First-principles data

AgZn<sub>2</sub>O(BO<sub>3</sub>) in P2<sub>1</sub>/c; the study of doping limits (r2SCAN, against HSE06's band edges); p-type pinning energy relative to the VBM: 0.97 eV
Fe<sub>2</sub>Co<sub>3</sub>Ge in P-3m1, (0001) face; RPBE; specific surface energy: 1.63 J/m^2
Ag<sub>18</sub>ScIn<sub>8</sub>Al<sub>9</sub>O<sub>36</sub> in P-3m1; r2SCANh; computed E<sub>gap</sub> with SO coupling: 2.09 eV; ρ: 6.77 g/cm3; energy relative to the most stable decomposition products: 98 meV atom⁻¹
Sc11Os4 in Fm-3m; r2SCAN meta-GGA; average volume per atom: 19.8 Å³/atom; vs experiment: volume = 19.80 Å³/atom (diffraction)
Ag<sub>2</sub>HgSiTe<sub>4</sub> in I-42m, (101) face; r2SCAN+rVV10; specific surface energy: 0.36 J/m^2
cubic nickel diphosphide, (100) face, without spin polarization; r2SCAN meta-GGA; workfunction: 4.97 eV
Ba<sub>2</sub>NCl in R-3m; r2SCAN+rVV10; total magnetic moment per atom: 0.00 μ_B/atom
Zr4Ti3 in P63/m, (10-11) surface; r2SCAN meta-GGA; workfunction: 3.32 eV